Calculated properties

BeZn2STeSe (space group C2) by r²SCAN (remark: without LO-TO splitting) -> maximum zone-center phonon frequency (no LO-TO splitting) 502 cm^-1
Cu2HgPbS4 (space group I-42m), at 4 GPa by SevenNet-0 (machine-learned potential) (remark: without LO-TO splitting) -> maximum zone-center phonon frequency (no LO-TO splitting) 284 cm^-1
InGaPAs (space group P3m1), under biaxial strain of +1.6% in the (10-10) plane, other dimensions fixed by GFN1-xTB (tight binding) (remark: without LO-TO splitting) -> maximum zone-center phonon frequency (no LO-TO splitting) 357 cm^-1
Ag-Cu-Al compound AgCuAl6 (space group P4/mmm) by MACE-MPA-0 (machine-learned potential) (remark: without LO-TO splitting) -> maximum zone-center phonon frequency (no LO-TO splitting) 286 cm^-1
Ni-Al compound Ni2Al (space group Cmc21) by PBEsol (remark: without LO-TO splitting) -> maximum zone-center phonon frequency (no LO-TO splitting) 371 cm^-1
PtPdAgMg (space group Pmmm) by PET-OMAD-S (machine-learned potential) (remark: without LO-TO splitting) -> maximum zone-center phonon frequency (no LO-TO splitting) 253 cm^-1
Ba-Pt-In-Sn compound BaPtInSn2 (space group Imm2), (001) in-plane biaxial strain of -1.6% by PBEsol (remark: without LO-TO splitting) -> maximum zone-center phonon frequency (no LO-TO splitting) 182 cm^-1
stannite Cu2HgSnSe4 (space group I-42m), +1.5% uniaxial strain along [110], other dimensions held by SevenNet-l3i5+D3(BJ) (machine-learned potential) (remark: without LO-TO splitting) -> maximum zone-center phonon frequency (no LO-TO splitting) 218 cm^-1
SbNO (space group Cc), (001) in-plane biaxial strain of +1% by PBEsol (remark: without LO-TO splitting) -> maximum zone-center phonon frequency (no LO-TO splitting) 844 cm^-1
NiAs-type BaO (space group P63/mmc), -2.4% uniaxial strain along [1-100] by HSE06 (remark: without LO-TO splitting) -> maximum zone-center phonon frequency (no LO-TO splitting) 441 cm^-1 [experiment: unstrained BaO (Fm-3m): highest zone-centre phonon 146 cm⁻¹ (infrared TO mode)]
cubic inverse perovskite Ca3GeO, P = 4 GPa by r²SCAN (remark: without LO-TO splitting) -> maximum zone-center phonon frequency (no LO-TO splitting) 391 cm^-1
barium zirconium lead oxide Ba3Zr2PbO9 (space group P-3m1), (0001) in-plane biaxial strain of -1.5% by PBEsol (remark: without LO-TO splitting) -> maximum zone-center phonon frequency (no LO-TO splitting) 794 cm^-1
yttrium zinc germanide YZn2Ge (space group P4/mmm), under biaxial strain of +2.4% in the (001) plane, other dimensions fixed by HSE06 (remark: without LO-TO splitting) -> maximum zone-center phonon frequency (no LO-TO splitting) 197 cm^-1
cadmium mercury zinc selenide CdHgZn2Se4 (space group P3m1), P = 6 GPa by PBEsol (remark: without LO-TO splitting) -> maximum zone-center phonon frequency (no LO-TO splitting) 255 cm^-1
Pb6Bi3IBr2 (space group C2/m) by PBEsol (remark: without LO-TO splitting) -> maximum zone-center phonon frequency (no LO-TO splitting) 100 cm^-1
KHBr2 (space group R-3m), under uniaxial strain of -3.6% in the [1-100] direction, other dimensions fixed by HSE06 (remark: without LO-TO splitting) -> maximum zone-center phonon frequency (no LO-TO splitting) 747 cm^-1
ZrPtNi4 (space group F-43m), at 5 GPa by EAM (force field) (remark: without LO-TO splitting) -> maximum zone-center phonon frequency (no LO-TO splitting) 432 cm^-1
MgHgZnS3 (space group Pmm2) by r²SCAN (remark: without LO-TO splitting) -> maximum zone-center phonon frequency (no LO-TO splitting) 387 cm^-1
titanium niobium antimonide Ti2NbSb (space group P4/mmm) by MACE-MPA-0 (machine-learned potential) (remark: without LO-TO splitting) -> maximum zone-center phonon frequency (no LO-TO splitting) 197 cm^-1
yttrium iridium phosphide YIrP2 (space group I-4m2) by HSE06 (remark: without LO-TO splitting) -> maximum zone-center phonon frequency (no LO-TO splitting) 389 cm^-1
TaAu3 (space group Pmmn) by PBEsol (remark: without LO-TO splitting) -> maximum zone-center phonon frequency (no LO-TO splitting) 171 cm^-1
EuIrCuZn (space group R3m) by r²SCAN (remark: without LO-TO splitting) -> maximum zone-center phonon frequency (no LO-TO splitting) 240 cm^-1
Rh2CuAl9 (space group P-3m1) by HSE06 (remark: without LO-TO splitting) -> maximum zone-center phonon frequency (no LO-TO splitting) 400 cm^-1
Mg-Hf-Pt-Zn compound MgHfPt4Zn2 (space group P4/mmm) by MACE-MPA-0 (machine-learned potential) (remark: without LO-TO splitting) -> maximum zone-center phonon frequency (no LO-TO splitting) 286 cm^-1
Pb4CGe3 (space group P-4m2) by HSE06 (remark: without LO-TO splitting) -> maximum zone-center phonon frequency (no LO-TO splitting) 405 cm^-1
SrGeSn2O6 (space group Imm2) by SevenNet-0+D3(BJ) (machine-learned potential) (remark: without LO-TO splitting) -> maximum zone-center phonon frequency (no LO-TO splitting) 732 cm^-1
Cu3TaS2Te2 (space group Cmm2), uniaxial strain ∥ [010]: +3% by r²SCAN (remark: without LO-TO splitting) -> maximum zone-center phonon frequency (no LO-TO splitting) 409 cm^-1
Hf-Nb-Mn compound HfNb2Mn3 (space group P4/mmm) by r²SCAN (remark: without LO-TO splitting) -> maximum zone-center phonon frequency (no LO-TO splitting) 304 cm^-1
Pb5SSe4 (space group C2/m) by PBEsol (remark: without LO-TO splitting) -> maximum zone-center phonon frequency (no LO-TO splitting) 181 cm^-1
Au3Zn2Al (space group Cmmm), at 2.5 GPa by r²SCAN (remark: without LO-TO splitting) -> maximum zone-center phonon frequency (no LO-TO splitting) 261 cm^-1
cubic boron monoarsenide, P = 3 GPa by r²SCAN+D4 (remark: without LO-TO splitting) -> maximum zone-center phonon frequency (no LO-TO splitting) 718 cm^-1 [experiment: BAs (zinc blende, F-43m) at ambient pressure: highest zone-centre phonon 697.7 cm⁻¹ (single crystal, Raman spectroscopy)]
indium(II) selenide (space group C2/m) by rVV10 (remark: doubtful: it relaxed to a cell whose proportions differ from the given one's by over 8%; without LO-TO splitting) -> maximum zone-center phonon frequency (no LO-TO splitting) 201 cm^-1 [experiment: InSe (gamma (layered), R3m): highest zone-centre phonon 227 cm⁻¹ (Raman)]